Computed values

With Tersoff (force field), we obtain for SiGe [P3m1] (-0.75% biaxial strain in the (0001) plane) an average volume per atom of 21.0 A^3/atom.
With DFT-PBE, we obtain for SrSc₂SnO₆ [No. 155] a calculated smallest direct gap of 1.395 eV.
With MACE-MPA-0 (machine-learned potential), we obtain for ZrNbCSi [No. 160] a Hill shear modulus of 61.30 GPa, a VRH Young's modulus of 161.5 GPa, a C11 of 252.9 GPa, a C12 of 103.6 GPa, a C13 of 110.1 GPa and a C33 of 186.6 GPa.
With DFT-PBEsol, we obtain for delafossite copper aluminum dioxide [No. 166] a calculated smallest direct gap of 2.541 eV.
With DFT (r2SCAN), we obtain for NaI (sodium iodide) [No. 225] a hole eff. mass (directional harmonic avg.) of 0.817 m0 and a m.p. of 825.9 K. Experiment gives it a melting point of 933 K (NaCl type).
With DFT (r2SCAN), we obtain for Mg₂InGa₃O₈ [No. 166] ((0001) biaxial strain, ε = +1.6%) (remark: doubtful) a hole eff. mass (directional harmonic avg.) of 1.600 m0.
With SevenNet-l3i5 (machine-learned potential), we obtain for LiFeP₂O₇ (lithium iron(III) diphosphate) [No. 4] (remark: not the ground state) an average volume per atom of 12.2 A^3/atom. Experimentally, it has a volume of 11.60 Å³/atom (diffraction).
Calculations on Cs₂GeCl₃I₃ [No. 160] (uniaxial strain ∥ [0001]: -0.75%) with hybrid DFT (HSE06) yield a calculated smallest direct gap of 1.097 eV.